| Crystal | Symmetry | System | Functional | Remark | Result | experimental value |
|---|---|---|---|---|---|---|
| tetragonal Ni$_3$P | - | - | revPBE | - | energy of formation -0.4 eV/atom | formation enthalpy = -50.2 kcal/mol (298 K) |
| spinel Sn3N4 | Fd-3m | - | optB88-vdW | - | bulk modulus 162 GPa | bulk modulus = 158 GPa (powder, high-pressure X-ray diffraction in argon) |
| C14 YOs$_2$ | - | - | r²SCAN | - | cohesive energy 7.12 eV per atom | - |
| Gd$_4$GaSbS$_9$ | Aea2, #41 | - | DFT-LDA | - | volume 21 Å³/atom | volume = 22.16 Å³/atom (293 K, diffraction) |
| rutile SnO$_2$ | - | - | r2SCAN, corrected for spin-orbit coupling | - | energy of formation -1.9 eV/atom | formation enthalpy = -1.9956 eV/atom (tetragonal, 298 K) |
| BaSi2O5 | Pnma | - | r2SCAN+D3 | - | lattice constant a 13.512 Å; lattice constant b 7.668 Å; lattice constant c 4.597 Å | a = 13.53, b = 7.69, c = 4.63 Å (diffraction, on the paper's own axes) |
| CaZn$_2$ | Imma, #74 | - | BEEF-vdW | - | isotropic shear modulus 21.3 GPa; isotropic Young's modulus 54.0 GPa; isotropic Poisson's ratio 0.268; elastic constant C11 88.0 GPa; elastic constant C12 13.3 GPa; elastic constant C13 31.3 GPa | - |
| Na$_3$VB$_6$O$_{13}$ | P2$_1$2$_1$2$_1$, #19 | - | r²SCAN | - | cohesive energy 6.08 eV per atom | - |
| Na2MoO4 | Fd-3m | - | r²SCAN | of the electrons alone, at long wavelengths | refractive index 1.67 | refractive index = 1.714 |
| KIn(TeO3)2 | Pnma | - | HSE | - | energy of formation -1.4 eV/atom | - |
| α-ZnMoO$_4$ | - | - | r²SCAN | - | cohesive energy 5.06 eV per atom | - |
| iridarsenite (IrAs$_2$) | - | - | optB88-vdW | - | lattice constant a 6.150 Å; lattice constant b 6.154 Å; lattice constant c 6.250 Å; cell angle β 112.98 degrees | a = 6.055, b = 6.072, c = 6.159 Å (powder, on the paper's own axes) |
| MnAl$_2$O$_4$ spinel | Fd$\bar{3}$m, #227 | - | SCAN | - | volume 10 Å³/atom | - |
| CoPS3 | C2/m | - | r2SCAN+D3 | D3 may have made this false | energy of formation -0.4 eV/atom | - |
| MnPSe$_3$ | R$\bar{3}$, #148 | - | B3LYP | it relaxed far from the starting structure | lattice constant a 6.530 Å; lattice constant c 34.298 Å | a = 6.387, c = 19.996 Å (rhombohedral layered van der Waals, hexagonal setting, diffraction) |
| skutterudite RhSb$_3$ | - | - | BLYP | - | bulk modulus 72 GPa | bulk modulus = 95 GPa (skutterudite) |
| K3Cr2P3S12 | P21/c | - | HSE | it relaxed far from the starting structure | spin moment of Cr 2.81 μB | - |
| C15 HfZn$_2$ | - | - | PBE+D3 | - | energy of formation -0.2 eV/atom | - |
| xenotime YPO$_4$ | - | - | GGA-PBEsol | - | volume 12 Å³/atom | volume = 11.90 Å³/atom (diffraction) |
| orthorhombic SrHfO$_3$ | Pnma, #62 | r²SCAN-relaxed geometry | LC-ωPBE | - | calculated band gap 11.3 eV | SrHfO3 (Pnma): band gap = 6.1 eV (film, spectroscopic ellipsometry) |
| Ag$_2$GeS$_3$ | Cmc2$_1$, #36 | - | rVV10 | - | energy of formation -0.2 eV/atom | formation enthalpy = -198 kJ/mol, or -0.342 eV/atom (298 K, EMF) |
| cubic Ag$_3$PO$_4$ | - | - | optB86b-vdW | - | energy of formation -1.1 eV/atom | formation enthalpy = -1005 kJ/mol (298 K) |
| spinel CdCr2O4 | Fd-3m | on the r2SCAN+U structure | G0W0 from r2SCAN | by VASP | calculated band gap 3.0 eV | - |
| cubic CsPbCl$_3$ | Pm$\bar{3}$m, #221 | - | HSEsol | - | calculated band gap 2.5 eV | - |
| Na$_2$Ga$_2$GeS$_6$ | Fdd2, #43 | - | r2SCAN+rVV10 | - | volume 23 Å³/atom | volume = 23.31 Å³/atom (293 K, diffraction) |
| orthorhombic FeSi$_2$ | - | - | r²SCAN | - | net moment 0.0 μB/atom | - |
| filled skutterudite LaRu$_4$Sb$_{12}$ | - | - | GGA-PBEsol | - | bulk modulus 107 GPa | bulk modulus = 98 GPa (filled skutterudite) |
| natrotantite (Na$_2$Ta$_4$O$_{11}$) | - | - | GGA-PBEsol | - | lattice constant a 6.200 Å; lattice constant c 36.762 Å | a = 6.198 Å (natrotantite) |
| Gd$_2$CuO$_4$ | I4/mmm, #139 | - | PBE+D3 | - | lattice constant a 3.882 Å; lattice constant c 11.831 Å | a = 3.89, c = 11.85 Å (tetragonal) |
| ZrI$_3$ | Pmmn, #59 | - | GGA-PBE | - | volume 48 Å³/atom | ZrI3 (P63/mcm): volume = 37.78 Å³/atom (diffraction) |
| Ba$_2$SmInTe$_5$ | Cmc2$_1$, #36 | - | GGA-PBE | - | lattice constant a 4.605 Å; lattice constant b 20.657 Å; lattice constant c 14.284 Å | a = 4.535, b = 20.151, c = 14.086 Å (153 K, diffraction, on the paper's own axes) |
| wurtzite CdSe | P63mc | - | r2SCAN0 | - | electronic permittivity 5.61 | electronic permittivity = 6.2 |